Simulation summary

rVV10 predicts that rhombohedral Ga2Se2Te [R-3m, rhombohedral] ((0001)-plane biaxial strain: -0.5%) has a cell volume per atom of 24.7 Å^3/atom. Experimentally, unstrained Ga2Se2Te (I41md) has a volume of 28.26 Å³/atom (diffraction).
PET-OMat-S (machine-learned potential) gives monoclinic Ba4SbI5 [C2/m, monoclinic] a shear modulus (VRH average) of 5.29 GPa, a Young's modulus (Voigt–Reuss–Hill average) of 13.23 GPa, a ν (Hill average) of 0.251, a longitudinal acoustic velocity (polycrystalline average) of 1.986 km s⁻¹, a S-wave velocity of the polycrystalline material of 1.145 km s⁻¹ and a θD from elastic constants of 100.3 K.
r²SCAN predicts that hexagonal YHfB4 [P6/mmm, hexagonal] (1:1 superlattice) has a ρ0λ along c of 15.49 10⁻¹⁶ Ω m².
PET-OMat-S (machine-learned potential) predicts that Bi2OTe2 [Cmc21] (remark: without LO-TO splitting) has a highest-frequency Γ mode without LO–TO splitting of 459 1/cm.
RS-DDH gives monoclinic BaSrBiSbO6 [Cm, monoclinic] a theoretical bandgap energy of 3.50 eV.
HSE06 gives Ba2Mg2As2O [I4/mmm] a cell volume per atom of 23.7 Å^3/atom.
PBEsol gives GaAl4As3N2 [R3m] (remark: without LO-TO splitting) a highest-frequency Γ mode without LO–TO splitting of 678 1/cm.
r²SCAN predicts that monoclinic Pb4AsSbBr2 [P2/m, monoclinic] has a lattice parameter a of 7.747 angstrom, a cell parameter along the b axis of 4.484 angstrom, a c of 7.919 angstrom, a volumetric mass density of 7.576 g cm⁻³, a mean distance to the closest neighbouring atom of 3.094 angstrom and an angle between the a and c axes of the conventional cell of 109.2 degrees.
HSE06 gives monoclinic Rb2HfF4Cl2 [C2/m, monoclinic] a lowest q = 0 optical phonon frequency ν_opt (minus sign if imaginary) of 36.10 1/cm.
r²SCAN predicts that CaRuRhP2 [I-4m2] has a ρ0λ along c of 15.44 10⁻¹⁶ Ω m².
PBEsol gives tetragonal Ta2NbMo2Rh [I4/mmm, tetragonal] a formation energy per atom of -0.25 eV per atom.
HISS predicts that triclinic manganese tungsten oxide [P-1, triclinic] (with the lattice vectors of CuWO4) has a net spin moment of 0.83 μ_B/atom.
LDA gives rhombohedral Cd5Sn3Se8 [R-3m, rhombohedral] ((0001)-plane biaxial strain: +1.5%) a DOS near EF (about ±0.4 eV) of 0.140 states/eV per atom, a strain energy of 3.023 meV/atom and an average in-plane normal stress (+ tensile, − compressive) of 1.388 GPa.
N12 predicts that monoclinic SbNO [Cc, monoclinic] has a cell volume per atom of 20.9 Å^3/atom.
PBEsol predicts that monoclinic Ru5Ge [P2/m, monoclinic] (uniaxially strained by -1% along [010]) (remark: doubtful: it relaxed to a cell whose proportions differ from the given one's by over 8%) has a DOS near EF (about ±0.2 eV) of 1.070 states/eV per atom, a strain energy of 1.001 meV/atom and a uniaxial stress σ (positive in tension) of -2.396 GPa.
r²SCAN predicts that BaPtInSn2 [Imm2] (+0.8% biaxial strain in the (001) plane) has a longest In bond length in the first coordination shell of 2.728 angstrom and a strain component in the direction normal to (001) of -0.781 %.
HSE06 predicts that orthorhombic Ba2Sr2AsBiO [Imm2, orthorhombic] has a highest Gamma-point phonon wavenumber of the calculated cell of 312.1 1/cm and a ΔE_mix vs. I4mm Sr4AsBiO and I4mm Ba4AsBiO of 10.97 meV/atom.
rVV10 gives trigonal PtTiNb2S8 [P3m1, trigonal] ((0001)-plane biaxial strain: +2.4%) a cell volume per atom of 20.5 Å^3/atom.
HSE06 predicts that cubic Ti6ZnSi [Pm-3, cubic] has a lowest q = 0 optical phonon frequency ν_opt (minus sign if imaginary) of 159.4 1/cm.
r²SCAN predicts that orthorhombic FeSbAs [Pmn21, orthorhombic] has a cell volume per atom of 17.4 Å^3/atom.
r²SCAN gives monoclinic Sc2InGaN4 [C2/m, monoclinic] a theoretical bandgap energy of 2.13 eV.
r2SCAN+D4 predicts that Al3P2As [I-4m2] (+1% biaxial strain in the (001) plane) has a cell volume per atom of 21.3 Å^3/atom.
LDA predicts that cubic In2AuAg [Fm-3m, cubic] (with the lattice vectors of Mg2AuAg) has a DOS near EF (about ±0.2 eV) of 0.409 states/eV per atom.
r²SCAN gives trigonal SrLaAl2Si2 [P-3m1, trigonal] a DOS near EF (about ±0.2 eV) of 0.373 states/eV per atom, a directionally averaged bare plasma frequency of 3.156 eV, a Drude plasma frequency for light polarized along c of 2.679 eV, a direction-averaged ρλ of 26.21 10⁻¹⁶ Ω m², a product of resistivity and electron mean free path in the ab plane of 22.37 10⁻¹⁶ Ω m² and a ρ0λ along c of 39.90 10⁻¹⁶ Ω m².